1. rhombohedral zinc germanium nitride (R-3m), +1% equibiaxial strain in (0001): vdW-DF-C09 calculated band gap 0.66 eV; vs lab value: unstrained ZnGeN2 (orthorhombic, Pna21): band gap 3.3 eV
2. rock-salt ZnO (Fm-3m), at 6 GPa: DFT-r2SCAN hole mass (harmonic mean over directions) 0.771 m_e; vs lab value: ZnO (P63mc) at ambient pressure: hole mass 0.59 m_e (overall value)
3. gamma-lithium metaborate: DFT-PBEsol shear modulus (Hill average) 113.8 GPa, Young's modulus (Hill average) 277.4 GPa, elastic constant C11 327.4 GPa, elastic constant C12 42.40 GPa, elastic constant C13 129.3 GPa
4. trigonal CNbTa (P3m1): DFT-PBEsol density 11.54 g/cm³, mean distance to the nearest neighbour 2.178 Å, lattice constant a 3.103 Å, lattice constant c 4.937 Å, mean distance from the C site to its 6 nearest neighbours 2.179 Å
5. hexagonal close-packed titanium: DFT-r2SCAN volume 17.3 Å³ per atom; vs lab value: volume 17.66 Å³/atom (diffraction)
6. trigonal AlC2W (P3m1): PET-MAD-S 1.6 (machine-learned potential) bulk modulus 159 GPa
7. tetragonal C3Nb2Si2 (I4/mmm): SevenNet-0 (machine-learned potential) (remark: without LO-TO splitting) highest zone-center phonon 806 cm⁻¹
8. CNb2P MAX phase: DFT-PBEsol density of states within about 0.2 eV of the Fermi level 0.320 states/eV per atom
9. orthorhombic ordered Mg0.75Zn0.25F2 (Immm): DFT-PBEsol volume 11.1 Å³ per atom
10. tetragonal Cu2PtRh (P4/mmm): DFT-PBEsol magnetic moment 0.25 μB per atom
11. orthorhombic gallium (Cmce), under an applied pressure of 5 GPa: DFT-PBEsol density of states within about 0.2 eV of the Fermi level 0.178 states/eV per atom, Drude plasma energy (mean over directions) 6.056 eV, resistivity times mean free path, ρλ (mean over directions) 16.73 10⁻¹⁶ Ω m²
12. rhombohedral ordered Sc0.5Al0.5N (R3m): DFT-PBEsol density 3.359 g/cm³, mean distance to the nearest neighbour 1.948 Å, lattice constant a 3.250 Å, lattice constant c 16.20 Å, mean distance from the Al site to its 4 nearest neighbours 1.950 Å
13. zinc-blende indium phosphide, under an applied pressure of 2 GPa: DFT-PBEsol volume 24.7 Å³ per atom; vs lab value: InP (F-43m) at ambient pressure: volume 25.41 Å³/atom (diffraction)
14. otavite (cadmium carbonate) (R-3c): PBE+D3(BJ) volume 11.8 Å³ per atom; vs lab value: volume 11.39 Å³/atom (diffraction)
15. cubic ordered Sr0.25Ca0.75O (Pm-3m): TPSS energy of mixing from SrO and CaO in the Fm-3m structure 43.33 meV/atom
16. zinc-blende ZnSe, +2% equibiaxial strain in (111): DFT-PBE energy relative to the unstrained cell 6.630 meV/atom, mean in-plane stress, positive in tension 2.209 GPa
17. tetragonal thallium indium disulfide (I4/mcm): DFT-r2SCAN (remark: doubtful: it includes the strain energy of another functional's geometry) formation energy -0.69 eV per atom
18. cubic ClF3Rb4 (Pm-3m): PET-OMAD-S (machine-learned potential) transverse speed of sound in a polycrystal 1.895 km/s, elastic Debye temperature 211.0 K
19. half-Heusler NiSiTi: DFT (LDA) elastic constant C44 113.9 GPa, Poisson's ratio (Hill average) 0.258, longitudinal speed of sound in a polycrystal 7.706 km/s, transverse speed of sound in a polycrystal 4.399 km/s, elastic Debye temperature 609.1 K
20. tetragonal KLiSe (P4/nmm), -0.75% equibiaxial strain in (110): DFT-PBEsol strain normal to the (110) plane 0.378 %
21. Ge3C (P-4m2): DFT-PBEsol (remark: without LO-TO splitting) highest zone-center phonon 551 cm⁻¹
22. AlB2-type NbB2 (P6/mmm): DFT-PBE resistivity times mean free path, ρλ (in the basal plane) 6.051 10⁻¹⁶ Ω m², resistivity times mean free path, ρλ (along c) 5.962 10⁻¹⁶ Ω m²
23. AlAs (F-43m), on the lattice of AlP: DFT-PBEsol (remark: without LO-TO splitting) highest zone-center phonon 404 cm⁻¹; vs lab value: unstrained AlAs (zinc blende, F-43m): highest zone-centre phonon 363 cm⁻¹ (Raman)
24. B2 PdCu (Pm-3m): DFT-r2SCAN volume 13.2 Å³ per atom; vs lab value: volume 13.34 Å³/atom (diffraction)